{"compound": "Ca2SnO4", "space_group": "Fddd, #70", "system": "cell parameters taken from Sr2SnO4", "method": "r²SCAN", "mean distance to the closest neighbouring atom [Å]": 2.124, "average Ca-site bond length (6 nearest neighbors) [Å]": 2.551}
{"compound": "Y3CoTe", "space_group": "P21/m", "system": "+4.5% shear strain between [010] and [100]", "method": "HSE12s", "remark": "doubtful: the cells may differ in a second way, such as a distortion that only some of them made, so their differences needn't come from the stated change", "density of states within about 0.2 eV of the Fermi energy [states/eV per atom]": 0.425, "energy relative to the unstrained structure [meV per atom]": -4.999, "shear stress [GPa]": 0.884}
{"compound": "HfSSe", "space_group": "C2/m, #12", "system": "at p = 3 GPa", "method": "PET-OMat-S+D3(BJ) (machine-learned potential)", "volume [Å3/atom]": 21.5}
{"compound": "pyrite-type SiN2", "method": "GFN1-xTB (tight binding)", "hole effective mass (harmonic mean over directions) [m_e]": 1.215}
{"compound": "Al6MoO12", "space_group": "R-3", "method": "r2SCAN+D3(BJ)", "E_form [eV atom⁻¹]": -2.94}
{"compound": "Zr2Au4Cd3", "space_group": "P-3m1", "method": "HSEsol", "density of states within about 0.2 eV of the Fermi energy [states/eV per atom]": 0.322}
{"compound": "YAgMo2O8", "space_group": "P-3m1, #164", "method": "PBEsol", "low-frequency dielectric constant": 9.8}
{"compound": "WPt4", "space_group": "I4/m, #87", "system": "biaxial ε∥ = +1.2%, (110) plane", "method": "EAM (force field)", "energy relative to the unstrained structure [meV per atom]": 2.096, "direction-averaged in-plane stress σip (positive for tension) [GPa]": 1.720}
{"compound": "Mg2Au2Ga", "space_group": "Immm, #71", "system": "biaxial ε∥ = +3%, (010) plane", "method": "r²SCAN", "density of states within about 0.2 eV of the Fermi energy [states/eV per atom]": 0.288, "energy relative to the unstrained structure [meV per atom]": 12.16, "direction-averaged in-plane stress σip (positive for tension) [GPa]": 3.594}
{"compound": "CuSnCl3", "space_group": "Pm, #6", "method": "HSE06", "E_form [eV atom⁻¹]": -0.84}
{"compound": "Ca4AgPd3Zn2", "space_group": "C2, #5", "method": "SG4", "computed bandgap [eV]": 0.00}
{"compound": "Al4CO4", "space_group": "Cmc2_1, #36", "system": "biaxial ε∥ = +2%, (001) plane", "method": "r²SCAN", "volume [Å3/atom]": 12.6, "lab value": "unstrained Al4CO4 (Cmc21): volume 12.46 Å³/atom (diffraction)"}
{"compound": "Ag3TeSe4", "space_group": "Cmmm, #65", "system": "under uniaxial strain of +0.5% in the [001] direction", "method": "PBEsol", "volume [Å3/atom]": 21.2}
{"compound": "Pb3ZrTiSnO9", "space_group": "Cm, #8", "system": "biaxial ε∥ = -0.5%, (010) plane", "method": "PBEsol", "computed minimum direct energy gap [eV]": 2.837}
{"compound": "Nb2Co3Cu", "space_group": "R-3m", "system": "-1% biaxial strain in the (10-10) plane", "method": "SevenNet-0 (machine-learned potential)", "energy relative to the unstrained structure [meV per atom]": 2.268, "direction-averaged in-plane stress σip (positive for tension) [GPa]": -2.820}
{"compound": "YFe2C2", "space_group": "I4/mmm, #139", "method": "PBEsol", "E_form [eV atom⁻¹]": -0.35}